Computed values

We ran mBEEF on Ru₂LaGeP (space group I4mm, tetragonal) (+1% biaxial strain in the (001) plane) and found that its density of states within about 0.2 eV of the Fermi level is 0.403 states/eV per atom, its energy relative to the unstrained cell is 3.178 meV/atom and its mean in-plane stress, positive in tension is 3.094 GPa. We ran EV93 on CoP2O6 (space group P-31m) (remark: not the ground state) and found that its largest spin moment on one atom is 2.691 μB. We ran DFT-r2SCAN on V₃C₂N (space group Immm, orthorhombic) (+1.5% biaxial strain in the (001) plane, other dimensions held) and found that its lowest optical phonon at the zone centre (negative if imaginary) is -106.4 cm⁻¹. When GaInZn₄Au₂La₂ (space group C222, orthorhombic) is calculated with AM05 (remark: doubtful: the cell and its end members may not have kept one structure), the energy of mixing from LaAuZn2In and LaAuZn2Ga in the I-4m2 structure is 0.535 meV/atom. We ran SCAN on PbTe3 (space group P4/mmm) and found that its volume is 32.9 Å³/atom. As measured, unstrained NbS2 (3-layer polytype, R3m) has a highest zone-centre phonon of 450 cm⁻¹ (Raman spectroscopy). When 3R-NbS₂ (space group R3m, rhombohedral) (+1.5% shear strain between [11-20] and [1-100]) is calculated with HSE06+D3(BJ) (remark: without LO-TO splitting), the top optical phonon is 412 cm-1. We ran HSEsol on VTiSi (space group P4/nmm, tetragonal) and found that its lowest optical phonon at the zone centre (negative if imaginary) is 173.9 cm⁻¹. When BiMgPbH (space group P4/nmm, tetragonal) (on the lattice of BaMgBiH) is calculated with DFT-HSE06, the lowest optical phonon at the zone centre (negative if imaginary) is -421.2 cm⁻¹. When In₂CdCu₂Se₃S₂ (space group Cm, monoclinic) is calculated with HISS, the calculated band gap is 1.49 eV. We ran DFT-r2SCAN on SnTi₂CaSrO₈ (space group Cm, monoclinic) and found that its calculated band gap is 3.38 eV. We ran TPSS on MoTaN (space group P4/nmm, tetragonal) and found that its density of states within about 0.2 eV of the Fermi level is 0.257 states/eV per atom. When Sn₆S₃Te₂Se (space group Cm, monoclinic) is calculated with BLYP (remark: doubtful: it relaxed to a cell whose proportions differ from the given one's by over 8%), the hole mass (harmonic mean over directions) is 0.484 m_e and the energy of mixing from Sn2STe and Sn2SSe in the Cm structure is 2.718 meV/atom. When ordered W₀.₂₅Mo₀.₇₅Te₂ (space group Imm2, orthorhombic) (+3% biaxial strain in the (010) plane) is calculated with r2SCAN+rVV10, the energy relative to the unstrained cell is 21.37 meV/atom and the mean in-plane stress, positive in tension is 4.269 GPa. As measured, V (Im-3m) has a volume of 13.88 Å³/atom (diffraction). We ran WC on V (space group Im-3m) and found that its volume is 13.1 Å³/atom. We ran TM on BeOsSi (space group I4mm) and found that its volume is 11.2 Å³/atom. When Mg₅SSeTe₃ (space group R3m, rhombohedral) (-1.6% uniaxial strain along [0001]) is calculated with DFT-PBEsol, the volume is 29.3 Å³/atom. We ran SOGGA on hcp Cd (space group P6₃/mmc, hexagonal) (at 1.5 GPa) and found that its resistivity times mean free path, ρλ (in the basal plane) is 12.60 10⁻¹⁶ Ω m² and its resistivity times mean free path, ρλ (along c) is 10.14 10⁻¹⁶ Ω m². We ran DFT-r2SCAN on beta-Mo₂ZrO₈ (remark: without LO-TO splitting) and found that its top optical phonon is 1025 cm-1. We ran DFT-PBEsol on P₂Te₂SeS (space group P1̄, triclinic) and found that its hole mass (harmonic mean over directions) is 0.232 m_e. When AlGa₂Ta (space group I4̄m2, tetragonal) is calculated with DFT-HSE06, the lowest optical phonon at the zone centre (negative if imaginary) is 103.3 cm⁻¹. We ran mBJ on Cs₂Sr₂PBi (space group P4mm, tetragonal) (+3% biaxial strain in the (100) plane, other dimensions held) and found that its calculated band gap is 1.70 eV. We ran DFT-r2SCAN on PdCa₅ (space group P6̄2m, hexagonal) and found that its density of states within about 0.2 eV of the Fermi level is 0.779 states/eV per atom. When NaK₂H₂F (space group Cm, monoclinic) is calculated with SevenNet-0 (machine-learned potential), the energy of formation is -0.99 eV/atom. In the lab, PdSe (P42/mbc) at ambient pressure shows a volume of 19.50 Å³/atom (153 K, diffraction). We ran PET-OMat-S (machine-learned potential) on PdSe (space group P4₂/mmc, tetragonal) (at 1.5 GPa) and found that its volume is 22.0 Å³/atom.